{"compound": "B1 yttrium nitride", "method": "DFT-r2SCAN", "remark": "without LO-TO splitting", "top zone-centre optical mode [1/cm]": 206}
{"compound": "Zr2CN", "space_group": "P3m1, no. 156", "method": "RPBE", "electronic density of states near the Fermi level (within about 0.4 eV) [states/eV per atom]": 0.252}
{"compound": "SrAg2O2", "space_group": "I41/amd, no. 141", "method": "DFT-r2SCAN", "directionally averaged hole effective mass (harmonic mean) [mₑ]": 0.581}
{"compound": "K2TaSbO6", "space_group": "P4/mmm", "method": "MACE-MPA-0 (machine-learned potential)", "remark": "without LO-TO splitting", "top zone-centre optical mode [1/cm]": 771}
{"compound": "Sb2As2Se3Te3", "space_group": "Pm, no. 6", "method": "r2SCAN+D3(BJ)", "remark": "doubtful: it includes the strain energy of another functional's geometry", "ΔH_f [eV per atom]": -0.08}
{"compound": "InLiO", "space_group": "P4/mmm, no. 123", "method": "DFT-r2SCAN", "V/N [Å³/atom]": 13.3}
{"compound": "LaMn2Si2", "space_group": "I4/mmm, no. 139", "system": "(001) plane strained biaxially by +3%", "method": "PET-OMat-S (machine-learned potential)", "V/N [Å³/atom]": 17.5, "observed": "unstrained LaMn2Si2 (I4/mmm): volume = 17.96 Å³/atom (diffraction)"}
{"compound": "TiWRu2", "space_group": "P4/mmm", "system": "+3% biaxial strain in the (001) plane", "method": "DFT-PBEsol", "lattice strain Δd/d_0 of the (001) planes [%]": -3.065}
{"compound": "AuScSeTe", "space_group": "P3m1, no. 156", "system": "under 2 GPa pressure", "method": "SCAN", "computed VBM–CBM gap [eV]": 0.00}
{"compound": "SnSiO4", "space_group": "P321, no. 150", "method": "DFT-r2SCAN", "directionally averaged hole effective mass (harmonic mean) [mₑ]": 1.544}
{"compound": "TiO2", "space_group": "P6222", "method": "GFN1-xTB (tight binding)", "V/N [Å³/atom]": 17.0, "observed": "TiO2 (P42/mnm): volume = 10.41 Å³/atom (diffraction)"}
{"compound": "rock-salt thulium arsenide", "method": "DFT-PBE", "magnetization M [μB/atom]": 0.80}
{"compound": "PtSeTe", "space_group": "P3m1", "system": "+1.2% uniaxial strain along [11-20]", "method": "DFT-PBEsol", "unit-cell parameter a [Å]": 3.916, "cell parameter along the c axis [Å]": 4.907, "density ρ [g cm⁻³]": 10.15, "average nearest-neighbor distance [Å]": 2.596, "d_min(Te–first shell) [Å]": 2.644, "longest Te–X distance (X = first-shell neighbor) [Å]": 2.652}
{"compound": "CoCu", "space_group": "R-3m, no. 166", "method": "MEAM (force field)", "isotropic shear modulus μ (Hill approximation) [GPa]": 67.04, "Young's modulus (Voigt–Reuss–Hill average) [GPa]": 180.6, "ΔE relative to P2/m [meV per atom]": -19.26, "Poisson's ratio (Voigt–Reuss–Hill average)": 0.347, "polycrystalline longitudinal elastic wave velocity v_l [km/s]": 5.719, "shear sound speed (polycrystalline) [km/s]": 2.766}
{"compound": "NbMoSeTe3", "space_group": "P3m1, no. 156", "method": "rev-vdW-DF2", "V/N [Å³/atom]": 24.8}
{"compound": "NaCl-type silver iodide", "system": "(001) plane strained biaxially by -0.8%", "method": "revPBE", "computed smallest direct gap [eV]": 2.708, "observed": "unstrained AgI (P63mc): band gap = 2.8 eV"}
{"compound": "GaN (gallium nitride)", "space_group": "P-6m2, no. 187", "method": "DFT-PBE", "V/N [Å³/atom]": 10.4, "observed": "GaN (P63mc): volume = 11.52 Å³/atom (diffraction)"}
{"compound": "In3SbSe6", "system": "nanosheet, lattice fixed to that of Bi3SbSe6", "method": "DFT (LDA)", "average nearest-neighbor distance [Å]": 2.664, "thickness d from the bottommost to the topmost atom [Å]": 6.477, "⟨d_NN⟩ (In site, 6-fold coordination) [Å]": 2.822}
{"compound": "ZrTi3O8", "space_group": "C222", "system": "-1% uniaxial strain along [001]", "method": "DFT-PBE", "longest O–X distance (X = first-shell neighbor) [Å]": 2.131, "mean transverse normal strain [%]": 0.419}
{"compound": "alpha-tellurium dioxide", "space_group": "P41212, no. 92", "system": "(100) plane strained biaxially by +1.5%", "method": "DFT-PBEsol", "cell parameter along the c axis [Å]": 7.559, "density ρ [g cm⁻³]": 6.043, "average nearest-neighbor distance [Å]": 1.915, "d_min(O–first shell) [Å]": 1.915, "longest O–X distance (X = first-shell neighbor) [Å]": 2.131, "lattice strain Δd/d_0 of the (100) planes [%]": -1.633, "observed": "unstrained TeO2 (paratellurite, P41212): density = 6 g/cm³ (293 K); unstrained TeO2 (paratellurite, tetragonal, P41212): a = 4.81, c = 7.613 Å"}
{"compound": "PtO2 (platinum dioxide)", "system": "nanosheet", "method": "rVV10", "computed VBM–CBM gap [eV]": 1.72}
{"compound": "PbSnSe2Te", "space_group": "R3m, no. 160", "method": "rVV10", "electronic density of states near the Fermi level (within about 0.2 eV) [states/eV per atom]": 0.407}
{"compound": "L12 Au3Ag", "space_group": "Pm-3m", "method": "EAM (force field)", "V/N [Å³/atom]": 16.8}
{"compound": "WMoS2Se2", "space_group": "P-6m2, no. 187", "system": "uniaxial ε_[1-100] = +1%, ε_⊥ = 0", "method": "HSE06@PBE", "computed smallest direct gap [eV]": 1.027, "observed": "WMoS2Se2 (alloy, P63/mmc): optical gap = 1.74 eV (nanostructure, UV-Vis absorbance)"}